Crystal  Symmetry  Case  Method  Remark  Highest optical phonon frequency at Γ [cm-1]  experimental value
Y2C (diyttrium carbide)  R-3m, rhombohedral  +1.5% uniaxial strain along [0001]  PET-OMat-S (machine-learned potential)  without LO-TO splitting  375  -
TaMo2Pt  P42/mmc, tetragonal  -  PET-MAD-S 1.6 (machine-learned potential)  without LO-TO splitting  260  -
TiTaSi2  R-3m, rhombohedral  -  DFT-PBEsol  without LO-TO splitting  396  -
Ru (ruthenium)  -  at 3 GPa  PET-OMAD-S (machine-learned potential)  without LO-TO splitting  261  -
rhombohedral Al4C3  R-3m  -1.6% biaxial strain in the (0001) plane  PET-OMat-S (machine-learned potential)  without LO-TO splitting  822  Al4C3 (R-3m): highest zone-centre phonon 864 cm⁻¹ (the highest of six Raman-active modes, at room temperature, by Raman spectroscopy, on a powder)
AgCuIn  F-43m, cubic  -  DFT-PBEsol  without LO-TO splitting  186  -
CsCl-type TiRu  -  -  DFT-PBEsol  without LO-TO splitting  231  -
HgZnSe2  R3m, rhombohedral  -  PET-OMAD-S (machine-learned potential)  without LO-TO splitting  208  -
alpha-hafnium  -  at 6 GPa  DFT (LDA)  without LO-TO splitting  129  -
iodargyrite (silver iodide)  -  -  DFT-r2SCAN  without LO-TO splitting  116  AgI (P63mc): highest zone-centre phonon 112 cm⁻¹ (nanostructure, Raman scattering)
delafossite copper gallium oxide  -  +2% biaxial strain in the (0001) plane  DFT-PBEsol  without LO-TO splitting  694  unstrained CuGaO2 (rhombohedral delafossite, R-3m): highest zone-centre phonon 729 cm⁻¹ (Raman spectroscopy)
CsCl-type TaMo  -  -  DFT-PBEsol  without LO-TO splitting  229  -
L12 ScGa3  -  -  DFT-PBEsol  without LO-TO splitting  255  -
ScAlN2  P-4m2, tetragonal  -2.4% biaxial strain in the (001) plane, other dimensions held  DFT-PBEsol  without LO-TO splitting  700  -
ZnO (zinc oxide)  F-43m, cubic  +1.2% biaxial strain in the (001) plane  DFT-PBEsol  without LO-TO splitting  385  unstrained ZnO (P63mc): highest zone-centre phonon 551.7 cm⁻¹ (single crystal, 10 K, inelastic neutron scattering)
zinc blende beryllium selenide  F-43m, cubic  -1.5% uniaxial strain along [111]  DFT-PBEsol  without LO-TO splitting  523  BeSe (F-43m): highest zone-centre phonon 501 cm⁻¹ (film, Raman scattering)